At the optPBE-vdW level, tetragonal SnPb5Se6 in P4/mmm, No. 123 shows a mean atomic volume of 30 Å^3/atom.
According to r2SCAN, orthorhombic VGd2AsO8 in Pmma, No. 51 (2/2 superlattice) has a mean atomic volume of 14 Å^3/atom.
According to HSE06+BSE, tetragonal WMoBa2O8 in I-4, No. 82 (1/1 superlattice) has an E_b^exc of the direct-exciton ground state of 2.177 eV, an energy of the lowest optically active exciton of 4.468 eV and a BSE refractive index at 589 nm of 1.949.
At the SCAN+rVV10 level, Hf3N in R-3c (remark: doubtful: it includes the strain energy of another functional's geometry) shows an E_f of -1.1 eV per atom.
At the r2SCAN level, tetragonal InAgPt2 in P4/mmm, No. 123 shows a mass density of 15.08 g cm⁻³, an average nearest-neighbour interatomic distance of 2.818 Å, a unit-cell parameter a of 2.988 Å, a c-axis lattice parameter of 7.560 Å and an average distance d_avg from In to the 12 nearest atoms of 2.863 Å.
At the r2SCAN level, tetragonal GaAlCo2Ir2FeHf in P-4m2, No. 115 (1/1 superlattice) shows a mean atomic volume of 14 Å^3/atom.
According to LDA, trigonal NbHfSe2Te2 in P3m1, No. 156 has an E_f of -0.8 eV per atom.
According to HSE06+D3, orthorhombic CuC2N3 in Cmcm, No. 63 has a mean atomic volume of 15 Å^3/atom.
According to HSE06+D3(BJ), monoclinic TiZrSeTe3 in Pm, No. 6 has a density of states N(E) averaged over approximately E_F ± 0.4 eV of 0.222 states/eV per atom.
According to LDA, trigonal Ru3AsP in P3m1, No. 156 (1/1 superlattice) has an E_f of -0.3 eV per atom.
According to PBEsol, HfZrO4 in Pm (3 + 3 superlattice) (remark: doubtful) has a hole eff. mass (directional harmonic avg.) of 3.070 m_e.
According to PBEsol, Ba2SbSnAs in P21/m has a mean atomic volume of 38 Å^3/atom.
At the PBEsol level, Ca2La2Zn2Al in R-3m (2 + 2 superlattice) shows an E_f of -0.1 eV per atom.
According to r2SCAN, tetragonal Co2CaSiGe in I4mm, No. 107 has a mean atomic volume of 15 Å^3/atom.
As measured, Rh3V (Pm-3m) has a volume of 13.66 Å³/atom (diffraction). According to r2SCAN, cubic Rh3V in Pm-3m, No. 221 has a mean atomic volume of 13 Å^3/atom.
At the HSE06 level, rock-salt InP shows a density of states N(E) averaged over approximately E_F ± 0.4 eV of 0.392 states/eV per atom.